DFT results

beta-lithium gallate, biaxial ε_∥ = +0.5%, (010) plane by GGA-PBE -> a 5.490 Å, b 6.411 Å, unit-cell parameter c 5.111 Å, mass per unit volume 4.012 g/cc, average nearest-neighbour interatomic distance 1.902 Å, minimum first-shell distance around Li 1.988 Å [expt.: LiGaO2 (beta, orthorhombic, Pna21): a = 5.406, b = 6.38, c = 5.013 Å (Pna2_1 setting, X-ray powder diffraction, on the paper's own axes); unstrained LiGaO2 (orthorhombic, point group mm2, Pna21): density = 4.187 g/cm³ (single crystal)]
Zr2S3Se, atomically thin sheet by HSE06@PBE -> calculated smallest direct gap 1.912 eV
orthorhombic TiMo [Pmm2, #25] by revPBE -> near-Fermi-level density of states (DOS, window half-width ≈ 0.2 eV) 1.107 states/eV per atom
orthorhombic Sr3CoSb2O9 [Immm, #71] by r²SCAN -> net spin moment 0.00 Bohr magnetons per atom
hcp Mg [P63/mmc], -2.4% biaxial strain in the (11-20) plane by r²SCAN -> softest optical mode frequency at q = 0 (negative if unstable) 134.8 1/cm
trigonal InGaAs2 [P3m1, #156] by HSE06 -> calculated smallest direct gap 0.159 eV [expt.: Ga0.5In0.5As (alloy, F-43m): band gap = 0.72 eV (polycrystal, 300 K, direct, n = 5e16 to 2.5e18 cm-3, photoconductivity)]
Mg5ZnO6 [Cmmm] by GGA-PBEsol -> calculated smallest direct gap 3.804 eV
tetragonal CdSnMgO3 [P4mm, #99], at 4 GPa by PBE+D3(BJ) -> relative volume change -5.786 %
ScPb2NbO6 [Pmm2] by GGA-PBE -> ΔH_f -2.29 eV/atom
hexagonal RuIr [P-6m2, #187], -3% (0001) biaxial strain, out-of-plane dimension fixed by PET-OMat-S (machine-learned potential) -> E_strain 65.30 meV/atom, half-trace of the in-plane stress tensor (compression negative) -27.13 GPa
Ge3Si13 [Pm], +1.5% biaxial strain in the (001) plane by GGA-PBE -> cell volume per atom 21.6 A^3/atom
orthorhombic RbLiTa2O6 [Amm2, #38], -3% (001) biaxial strain, out-of-plane dimension fixed by PET-MAD-S 1.6 (machine-learned potential) -> E_strain 32.27 meV/atom, half-trace of the in-plane stress tensor (compression negative) -14.54 GPa
monoclinic Ge2OF5 [C2/m, #12] by SevenNet-0 (machine-learned potential) (remark: without LO-TO splitting) -> top zone-centre optical mode 745 1/cm
tetragonal NiPd [P4mm, #99] by LDA (remark: doubtful: it includes the strain energy of another functional's geometry) -> E − E(P4/mmm order, 22% unlike pairs) 0.430 meV/atom
Hf2ZrTiO8 [I-42m], +1.6% uniaxial strain along [100] by GGA-PBE -> hole eff. mass (directional harmonic avg.) 1.721 mₑ, E_strain 1.568 meV/atom, tension-positive uniaxial stress 3.270 GPa
monoclinic ZnSnO2 [Pm, #6] by GGA-PBE -> cell volume per atom 16.1 A^3/atom